[r2SCAN+rVV10] Dy₃InC (space group #221) (remark: 4f moments left out): net magnetization = 0.0 μB per atom
[r2SCAN+rVV10] Pb(OH)Cl (space group P63mc): average volume per atom = 18 Å3/atom [experiment: Pb(OH)Cl (C2/m): volume = 17.49 Å³/atom (diffraction)]
[r2SCAN+rVV10] BiTeCl (space group #129): calculated density = 7.60 g/cc, formation energy with respect to competing phases = 139 meV atom⁻¹, energy of cohesion = 2.70 eV atom⁻¹
[r2SCAN+U] LiFe(SO₄)F₂ (space group #2), element: Li: mean binding energy of the Li = 5.99 eV per atom, mean voltage for removing all the Li = 5.99 V, swelling with the Li, against the emptied crystal = 2.2 %, energy above rivals with all the Li removed = 167 meV per atom, mean voltage of taking out all its Li = 5.99 V
[r²SCAN] OsAsTe (space group #43): E_f = -0.2 eV atom⁻¹
[r2SCAN+rVV10] FeCr(BO₃)₂ (space group #148): average volume per atom = 9 Å3/atom
[r²SCAN] LiTa₄C₅ (space group #87): calculated density = 12.03 g/cc, energy of cohesion = 7.63 eV atom⁻¹, electronic DOS g(EF) = 0.183 per eV per atom
[r²SCAN] Ti2CuSb3 (space group P-4m2): calculated density = 7.35 g/cc, formation energy with respect to competing phases = 71 meV atom⁻¹, energy of cohesion = 3.81 eV atom⁻¹, electronic DOS g(EF) = 0.61 per eV per atom
[r²SCAN] BaZn₄ (space group #139): E_f = -0.2 eV atom⁻¹
[r2SCAN+rVV10] NaOH·2H₂O (space group #25): electron effective mass = 0.51 m₀
[r²SCAN] U3Ir3Zn3H2 (space group P-62m): average volume per atom = 16 Å3/atom
[r2SCAN+rVV10] CuMnO2 (space group C2/m): average volume per atom = 11 Å3/atom [experiment: volume = 11.38 Å³/atom (diffraction)]